Compound	Symmetry	Case	Method	V/N [A^3/atom]	expt.
SnSi3CGe3	Cm	-	PET-MAD-S 1.6 (machine-learned potential)	19.4	-
In3MnFe2O9	Cmcm	-	PBE+U	12.2	-
SiTi	I-4m2	-	CHGNet 0.3.0 (machine-learned potential)	16.2	-
CoNi5O6	P-3m1	biaxially strained by +2.4% in the (0001) plane	PET-OMat-S (machine-learned potential)	9.8	-
HgCd4S4Se	I-4m2	-	DFT (LDA)	24.5	-
PtPd2NiSi4	Pm	+0.75% biaxial strain in the (001) plane	DFT (LDA)	13.9	-
ZnPbS2	R-3m	-	WC	20.5	-
ZrGeO4	P-4m2	at 12 GPa	rigid-ion Morse (force field)	9.9	ZrGeO4 (I41/a) at ambient pressure: volume = 10.41 Å³/atom (diffraction)
In2PAs	Cm	-	PBE+D3(BJ)	27.2	-
MgIr2Al	Fm-3m	-	DFT-PBEsol	13.8	-
beta-NbRu	-	-	PET-OMat-S (machine-learned potential)	16.1	volume = 16.14 Å³/atom (diffraction)
Ba3HfTi2O9	Amm2	uniaxially strained by -1% along [001]	DFT-PBE	13.6	-
Co6PbSb	P4/mmm	-	MACE-MPA-0 (machine-learned potential)	13.3	-
GeSi4C4Sn	Imm2	biaxially strained by +2% in the (001) plane	GFN1-xTB (tight binding)	13.5	-
fcc silver	-	-	CHGNet 0.3.0 (machine-learned potential)	18.0	volume = 17.06 Å³/atom (diffraction)
Ca2SSe	P-6m2	-	PET-MAD-S 1.6 (machine-learned potential)	30.1	-
simple cubic silicon	-	under 5 GPa pressure	DFT (LDA)	15.1	Si (Fd-3m) at ambient pressure: volume = 20.02 Å³/atom (300 K, diffraction)
L10 PtZn	P4/mmm	-	DFT-PBE	14.6	volume = 14.40 Å³/atom (diffraction)
InGaP2	Pmn2_1	uniaxially strained by +1% along [100]	MACE-MPA-0+D3(BJ) (machine-learned potential)	23.1	-
zinc metagermanate	C2/c	-	DFT-PBE	12.6	-
Hf3N2O3	Cmc2_1	-	WC	13.9	-
Cs2Ag2TiSe4	P4_2/mcm	-	DFT-PBEsol	29.3	-
layered LiTiO2	R-3m	-0.8% uniaxial strain along [1-100]	DFT-PBEsol	8.8	-
LaTaO4	Cmc21	-	DFT-PBEsol	13.5	volume = 13.70 Å³/atom (diffraction)